{"compound": "MnGa4", "space_group": "No. 229", "system": "+3% shear, axes [110] and [001]", "method": "r2SCAN", "remark": "not the ground state", "calculated band gap [eV]": 0.00, "experimental value": "unstrained MnGa4 (Im-3m): band gap = 0 eV (a metal, no gap)"}
{"compound": "Ge4S3Te", "space_group": "No. 38", "method": "PBEsol", "calculated band gap [eV]": 0.00}
{"compound": "MnIrCoAl", "space_group": "No. 129", "system": "+1.6% [001] uniaxial strain", "method": "HSE06", "calculated band gap [eV]": 0.00}
{"compound": "Pd8Al", "space_group": "I4/mmm", "method": "r2SCAN", "calculated band gap [eV]": 0.00}
{"compound": "AlSbSe", "space_group": "No. 8", "system": "keeping the InSbSe lattice", "method": "TM", "calculated band gap [eV]": 1.15}
{"compound": "HfZr3Se12", "space_group": "No. 8", "system": "-1.5% [010] uniaxial strain", "method": "rVV10", "remark": "doubtful: the gap is so narrow that the bands may be crossed or inverted", "calculated band gap [eV]": 0.04}
{"compound": "PbIn2SnO6", "space_group": "No. 148", "system": "pressure: 1.5 GPa", "method": "r²SCANh", "calculated band gap [eV]": 3.05}
{"compound": "C10H4Br4N2", "space_group": "No. 9", "system": "pressure: 4 GPa", "method": "LDA", "calculated band gap [eV]": 2.76}
{"compound": "In4Se5S3", "space_group": "No. 8", "system": "ordered Cm structure with 52% unlike-atom pairs", "method": "DD-RSH-CAM", "calculated band gap [eV]": 1.17}
{"compound": "Ca2Pt2Hg", "space_group": "No. 71", "method": "HISS+SOC", "calculated band gap [eV]": 0.00}
{"compound": "MgCdZn2Te4", "space_group": "No. 119", "method": "PBEsol", "calculated band gap [eV]": 0.00}
{"compound": "YInS3", "space_group": "No. 36", "method": "LDA (VWN)", "calculated band gap [eV]": 1.62}